Computed values

AlLaSe2 (Pm) | r2SCAN | elastic Debye temperature 304.8 K
Al2InGd (P4/mmm) | PBEsol+SOC | density of states within about 0.4 eV of the Fermi level 0.495 states/eV per atom | largest spin moment on one atom 6.755 μB | largest orbital moment on one atom, in size 0.040 μB
ordered KZr0.5Ti0.5O3 (Cm), 1 + 1 superlattice | LAK (remark: doubtful: it includes the strain energy of another functional's geometry) | energy of formation -2.70 eV per atom
TiWMoCo (Imm2) | r2SCAN | energy of formation 0.00 eV per atom
CoMnSi (P6_3/mmc) | PBEsol | energy of formation -0.48 eV per atom
NiPtCo (P-6m2) | v2-sregTM | density of states within about 0.4 eV of the Fermi level 1.110 states/eV per atom | spin polarisation near the Fermi level -72.54 % | largest spin moment on one atom 1.999 μB
Cd10AgCu (P4/mmm), 2 + 2 superlattice | r2SCAN | density 8.847 g/cm³ | mean distance to the nearest neighbour 2.981 Å | lattice constant a 3.103 Å | lattice constant c 50.51 Å | mean distance from Ag to its 12 nearest neighbours 3.010 Å | mean distance from Cu to its 12 nearest neighbours 2.871 Å
MnSeTe, 2D sheet, two layers, parallel, Se over Mn | HSE03 | theoretical band gap 0.00 eV
ScInN2 (Cmmm), 1 + 1 superlattice | LDA | theoretical band gap 1.47 eV
ordered SnS1.25Se0.5Te0.25 (P3m1) | r2SCAN+D3(BJ) | lattice constant a 3.751 Å | lattice constant c 24.51 Å | density 5.120 g/cm³ | mean distance to the nearest neighbour 2.637 Å | mean distance from Sn to its 6 nearest neighbours 2.657 Å
Nb5Pd (P4/mmm) | AM05 | reflectance at 589 nm 65.48 % | refractive index at 589 nm 2.862 | extinction coefficient at 589 nm 4.271 | refractive index at 193 nm 0.825 | extinction coefficient at 193 nm 2.733
LuLaCa4Ge2N2 (P4/mmm), 1 + 1 superlattice | PBEsol | bulk modulus 73 GPa
SnInAu2Ag4 (P3m1), 1 + 1 superlattice | PBEsol | volume 18.5 Å³ per atom
dinickel boride (I4/mcm) | LDA | density of states within about 0.4 eV of the Fermi level 0.644 states/eV per atom
ordered CsBa0.5Sr0.5Sb (Pccm), 1 + 1 superlattice | PET-OMAD-S (machine-learned potential) | energy of formation -0.79 eV per atom
Zr2C (P-3m1) | SCAN+rVV10 | density of states within about 0.4 eV of the Fermi level 0.742 states/eV per atom
Ta3Ti3WIr5 (Cmm2), 1 + 1 superlattice | r2SCAN | mean distance from Ta to its 14 nearest neighbours 2.962 Å
IrNiGe2 (Pmc2_1), 1 + 1 superlattice | MACE-MPA-0 (machine-learned potential) | energy of formation -0.31 eV per atom
M'-type gadolinium tantalate | MACE-MPA-0 (machine-learned potential) | energy of formation -3.41 eV per atom
ZrSnGe2O8 (Cmmm), 2 + 2 superlattice | MACE-MPA-0 (machine-learned potential) | volume 11.3 Å³ per atom
ordered Ta0.5Nb0.5Co4Cu (P-4m2), 1 + 1 superlattice | r2SCAN (remark: doubtful: two programs disagree under PBEsol) | extinction coefficient at 589 nm 3.692 | extinction coefficient at 193 nm 2.269
VIr3 (Pm-3m) | r2SCAN | volume 13.8 Å³ per atom [experimental value: volume 13.83 Å³/atom (diffraction)]
Ni3RuTaTi (R3m) | BEEF-vdW (remark: doubtful: it includes the strain energy of another functional's geometry) | energy of formation -0.24 eV per atom
In4AgNi (P4/nbm), 1 + 1 superlattice | r2SCAN | density 8.514 g/cm³ | mean distance to the nearest neighbour 2.790 Å | lattice constant a 6.613 Å | lattice constant c 5.581 Å | mean distance from Ag to its 10 nearest neighbours 2.870 Å | mean distance from Ni to its 10 nearest neighbours 2.790 Å